r2SCAN and r2SCAN+rVV10 run on tetragonal CaCl2 (remark: has imaginary modes) finished: electronic dielectric constant = 2.66, n = 1.63, birefringence = 0.025, below-bandgap Fresnel reflectance = 0.058, electronic polarizability = 7.15 Å³ per formula unit, highest infrared-active longitudinal optical mode frequency = 327 cm^-1 [experiment: CaCl2 (hydrophilite, Pnnm): refractive index 1.605 (at 589 nm)]
r2SCAN run on BaSrAl4O8 [Imm2] finished: electronic dielectric constant = 2.87, ionic dielectric constant = 6.94, n = 1.69, birefringence = 0.017, below-bandgap Fresnel reflectance = 0.066, electronic polarizability = 17.7 Å³ per formula unit
r2SCAN run on SrY2Si3O10 [P-1] finished: electronic dielectric constant = 3.04, ionic dielectric constant = 6.72, n = 1.74, birefringence = 0.023, below-bandgap Fresnel reflectance = 0.074, electronic polarizability = 19.9 Å³ per formula unit
HSE06 run on C12H24INaO6 [R-3] finished: electronic dielectric constant = 2.46, n = 1.57, birefringence = 0.037, below-bandgap Fresnel reflectance = 0.049, electronic polarizability = 31.3 Å³ per formula unit
HSE06 run on CuPdZr2F11 [C2/m] finished: electronic dielectric constant = 4.16, n = 2.04, birefringence = 1.124, below-bandgap Fresnel reflectance = 0.117, electronic polarizability = 27.0 Å³ per formula unit
r2SCAN and r2SCAN+rVV10 run on beta-BiI finished: electronic dielectric constant = 8.70, ionic dielectric constant = 8.14, n = 2.95, birefringence = 0.633, below-bandgap Fresnel reflectance = 0.244, electronic polarizability = 13.9 Å³ per formula unit
r2SCAN run on LaScO3 [R-3c] (remark: has imaginary modes) finished: electronic dielectric constant = 4.67, n = 2.16, birefringence = 0.099, below-bandgap Fresnel reflectance = 0.135, electronic polarizability = 8.73 Å³ per formula unit, highest infrared-active longitudinal optical mode frequency = 675 cm^-1 [experiment: LaScO3 (Pnma): refractive index 2.15 (film, ellipsometry at 400 nm)]
r2SCAN and r2SCAN+rVV10 run on TlTmSe2 [R-3m] finished: electronic dielectric constant = 7.44, ionic dielectric constant = 13.6, n = 2.73, birefringence = 0.155, below-bandgap Fresnel reflectance = 0.215, electronic polarizability = 18.0 Å³ per formula unit
HSE06 run on Tl4HgI6 [P4/mnc] finished: electronic dielectric constant = 6.21, n = 2.49, birefringence = 0.098, below-bandgap Fresnel reflectance = 0.183, electronic polarizability = 61.2 Å³ per formula unit
HSE06 run on Nb2O5 [P21/m] finished: electronic dielectric constant = 4.61, n = 2.15, birefringence = 0.224, below-bandgap Fresnel reflectance = 0.133, electronic polarizability = 11.3 Å³ per formula unit [experiment: Nb2O5 (B, C2/c): refractive index 2.64 (at 632.8 nm)]
r2SCAN+U and HSE06 run on KNiPO4 [Pna21] finished: electronic dielectric constant = 2.58, ionic dielectric constant = 3.15, n = 1.61, birefringence = 0.053, below-bandgap Fresnel reflectance = 0.054, electronic polarizability = 8.08 Å³ per formula unit
HSE06 run on Ca3CuRhO6 [C2/c] finished: electronic dielectric constant = 4.77, n = 2.18, birefringence = 0.280, below-bandgap Fresnel reflectance = 0.138, electronic polarizability = 17.7 Å³ per formula unit
r2SCAN+U+rVV10 and HSE06 run on saltonseaite (K3NaMnCl6) finished: electronic dielectric constant = 2.54, ionic dielectric constant = 3.16, n = 1.59, birefringence = 0.000, below-bandgap Fresnel reflectance = 0.052, electronic polarizability = 22.9 Å³ per formula unit
r2SCAN run on SrGeN2 [I-42d] finished: electronic dielectric constant = 5.27, ionic dielectric constant = 9.13, n = 2.30, birefringence = 0.109, below-bandgap Fresnel reflectance = 0.155, electronic polarizability = 8.04 Å³ per formula unit
HSE06 run on β-MnB4O7 finished: electronic dielectric constant = 3.08, n = 1.75, birefringence = 0.033, below-bandgap Fresnel reflectance = 0.075, electronic polarizability = 9.17 Å³ per formula unit
HSE06 run on ternary skutterudite Ge3Ir2S3 finished: electronic dielectric constant = 11.1, n = 3.33, birefringence = 0.030, below-bandgap Fresnel reflectance = 0.289, electronic polarizability = 26.6 Å³ per formula unit
HSE06 run on AgSbTeO6 [P-31c] finished: electronic dielectric constant = 3.63, n = 1.90, birefringence = 0.186, below-bandgap Fresnel reflectance = 0.097, electronic polarizability = 13.8 Å³ per formula unit
HSE06 run on Na2H2P2O6·6H2O [C2/c] finished: electronic dielectric constant = 2.24, n = 1.50, birefringence = 0.015, below-bandgap Fresnel reflectance = 0.040, electronic polarizability = 18.6 Å³ per formula unit [experiment: Na2H2P2O6(H2O)6 (phase not stated): refractive index 1.468 (at 589 nm, least principal value)]
HSE06 run on α-Pb3O2(SO4) finished: electronic dielectric constant = 4.17, n = 2.04, birefringence = 0.138, below-bandgap Fresnel reflectance = 0.117, electronic polarizability = 19.7 Å³ per formula unit
r2SCAN and r2SCAN+rVV10 run on KNdS2 [R-3m] finished: electronic dielectric constant = 4.58, ionic dielectric constant = 7.39, n = 2.14, birefringence = 0.286, below-bandgap Fresnel reflectance = 0.132, electronic polarizability = 14.3 Å³ per formula unit
HSE06 run on NH4NaPO3F·H2O [Pc] finished: electronic dielectric constant = 2.14, n = 1.46, birefringence = 0.027, below-bandgap Fresnel reflectance = 0.035, electronic polarizability = 8.50 Å³ per formula unit
r2SCAN run on YBiCu2O2Se2 [P4mm] finished: electronic dielectric constant = 9.64, ionic dielectric constant = 30.3, n = 3.10, birefringence = 0.217, below-bandgap Fresnel reflectance = 0.263, electronic polarizability = 23.8 Å³ per formula unit
r2SCAN+U and HSE06 run on 2H-AgFeO2 finished: electronic dielectric constant = 6.12, ionic dielectric constant = 7.35, n = 2.47, birefringence = 0.132, below-bandgap Fresnel reflectance = 0.180, electronic polarizability = 7.52 Å³ per formula unit
HSE06 run on MgZn3W4O16 [P2] finished: electronic dielectric constant = 4.37, n = 2.09, birefringence = 0.138, below-bandgap Fresnel reflectance = 0.125, electronic polarizability = 33.2 Å³ per formula unit